| Compound | Symmetry | Case | Theory | Remark | Result | experiment |
|---|---|---|---|---|---|---|
| Cs3Sn2PbI9 | P-3m1 | - | SevenNet-0 (machine-learned potential) | - | volume per atom 50.5 Å³/atom | - |
| Zn3S2Se | R3m | (11-20) surface, 3.9 Å film | CHGNet 0.3.0 (machine-learned potential) | - | surface energy per unit area 0.27 J/m² | - |
| AlB2N3 | No. 8 | Al_B^{×}, 36-atom host supercell, chemical potentials taken from the elemental phases | rSCAN | doubtful: it includes the strain energy of another functional's geometry | formation energy 0.93 eV | - |
| Ge3Si3N8 | C2 | neutral Si vacancy (site 1 of 2), 28-atom cell | PBE+D2 | - | total spin moment per cell 4 μ_B; maximum local spin moment 0.480 μ_B | - |
| (0001)-oriented 4H hexagonal silver surface | - | 4.8 Å thick | EAM (force field) | - | surface energy per unit area 0.61 J/m² | Ag (Fm-3m): mean surface energy = 1.14 J/m² |
| (10-10)-oriented wurtzite cadmium selenide surface | - | 3.7 Å thick | GGA-PBE | doubtful: it includes the strain energy of another functional's geometry | surface energy per unit area 0.19 J/m² | - |
| Li2GeTeO6 | No. 146 | - | GGA-PBEsol | - | relative permittivity εr (electronic contribution, averaged over directions) 3.590; n∞ (orientational average) 1.895; Δn (ne − no) -0.206 | - |
| Al2Ga3InP6 | No. 1 | - | GGA-PBE | - | In–neighbour distance averaged over the 4 closest atoms 2.544 Å | - |
| (0001)-oriented beta-silicon nitride surface | - | 7.3 Å thick | PBE+D3(BJ) | doubtful: it includes the strain energy of another functional's geometry | surface energy per unit area 3.07 J/m² | Si3N4 (phase not stated): mean surface energy = 1.8 J/m² (clean powder surface) |
| Cd3STe2 | I-4m2 | (100) surface, 4.5 Å film | HSE06@PBE | - | EA 3.49 eV | - |
| clinopyroxene MgGeO3 | C2/c | - | GGA-PBE | - | volume per atom 11.3 Å³/atom | volume = 10.88 Å³/atom (293 K, diffraction) |
| rock-salt vanadium carbide | No. 225 | Sc_V, 1-in-16 replacement | r²SCAN | - | unit cell dimension a 4.176 Å; average distance from the impurity site to the 6 nearest atoms 2.158 Å; atomic volume change ΔΩ/Ω0 1.992 % | - |
| silicon (Si) | - | Bi_Si, 1-in-54 replacement | r²SCAN | - | unit cell dimension a 5.462 Å; average distance from the impurity site to the 4 nearest atoms 2.616 Å; atomic volume change ΔΩ/Ω0 1.256 % | - |
| (010)-oriented TiNi surface | No. 11 | 9.9 Å thick | PET-OMat-S (machine-learned potential) | - | surface energy per unit area 2.05 J/m² | - |
| Nb3WSi8 | Immm | neutral Si vacancy (site 1 of 3), 36-atom cell | r²SCAN | - | DOS within ~0.4 eV of EF 0.327 states/eV per atom | - |
| (11-20)-oriented AlAg surface | No. 166 | 8.7 Å thick | GGA-PBEsol | - | DOS within ~0.2 eV of EF 0.420 states/eV per atom | - |
| Hf3Zr2N5 | C2/m | (100) surface, 4.7 Å film | PET-MAD-S 1.6 (machine-learned potential) | - | surface energy per unit area 2.63 J/m² | - |
| WSSe | - | Bi substituting for Se in a sheet, 14.3% Bi | GGA-PBE | - | total spin moment per cell 0.980 μ_B; maximum local spin moment 0.249 μ_B | - |
| (010)-oriented W2NbTaO8 surface | No. 65 | 10.4 Å thick | GGA-PBE | - | E_vac − EF 4.58 eV | - |
| Pb5SnS4Se2 | No. 10 | S_Pb^{×} (site 3 of 3), 24-atom host supercell, chemical potentials taken from the elemental phases | AM05 | doubtful: it includes the strain energy of another functional's geometry | formation energy 2.86 eV | - |
| tantalum pentoxide (Ta2O5) | No. 59 | (100) facet, 9.6 Å thick | GGA-PBEsol | - | EA 3.87 eV | Ta2O5 (phase not stated): electron affinity = 3.3 eV |
| Ge3Hf3N8 | C2 | - | LDA | - | D_calc 8.504 g/cm^3; average distance from each atom to its closest neighbor 1.877 Å; unit cell dimension a 9.417 Å; length of lattice vector b 7.496 Å; cell length c 6.615 Å; β angle of the conventional unit cell 133.6 deg | - |
| Zn2Cd3S3Se2 | No. 1 | - | GGA-PBEsol | - | unit cell dimension a 4.046 Å; length of lattice vector b 6.977 Å; cell length c 9.170 Å; D_calc 5.073 g/cm^3; average distance from each atom to its closest neighbor 2.429 Å; Se–neighbour distance averaged over the 4 closest atoms 2.574 Å | - |
| AlNb4C3 MAX phase | - | Zn_Al, 25% Zn-doped | GGA-PBE | - | unit cell dimension a 3.143 Å; cell length c 24.21 Å; average distance from the impurity site to the 12 nearest atoms 3.006 Å; atomic volume change ΔΩ/Ω0 -0.163 % | - |